DFT results

Pt₂Cu₃ (I4/mmm, #139) by SevenNet-0 (machine-learned potential) (remark: doubtful: it relaxed to a cell whose proportions differ from the given one's by over 8%; without LO-TO splitting) → highest optical phonon frequency at Γ 232 1/cm
aluminum antimonide (R3̄m, #166), at 2 GPa by PBEsol (remark: without LO-TO splitting) → highest optical phonon frequency at Γ 205 1/cm [observed: AlSb (F-43m) at ambient pressure: highest zone-centre phonon = 319 cm⁻¹ (infrared reststrahlen reflectivity)]
zinc-blende indium nitride, biaxially strained by -1.5% in the (001) plane by GFN1-xTB (tight binding) (remark: without LO-TO splitting) → highest optical phonon frequency at Γ 431 1/cm [observed: InN (F-43m): highest zone-centre phonon = 457 cm⁻¹ (film, Raman scattering)]
ScInN2 (P4/mmm), -0.75% uniaxial strain along [001] by PBE (remark: without LO-TO splitting) → highest optical phonon frequency at Γ 505 1/cm
In3GaSe4 (I-42m), on the lattice of In3GaTe4 by PET-MAD-S 1.6 (machine-learned potential) (remark: without LO-TO splitting) → highest optical phonon frequency at Γ 233 1/cm
Rb₃PBr₆ (Fm3̄m, #225) by SevenNet-0 (machine-learned potential) (remark: without LO-TO splitting) → highest optical phonon frequency at Γ 238 1/cm
HfMo₂N₃ (P3̄m1, #164) by SevenNet-0 (machine-learned potential) (remark: doubtful: it relaxed to a cell whose proportions differ from the given one's by over 8%; without LO-TO splitting) → highest optical phonon frequency at Γ 398 1/cm
zirconium silicon sulfide (P4/nmm, #129), +2.4% (001) biaxial strain, out-of-plane dimension fixed by PBE (remark: without LO-TO splitting) → highest optical phonon frequency at Γ 325 1/cm [observed: unstrained ZrSiS (tetragonal PbFCl-type, P4/nmm): highest zone-centre phonon = 347 cm⁻¹ (single crystal, 300 K, Raman spectroscopy)]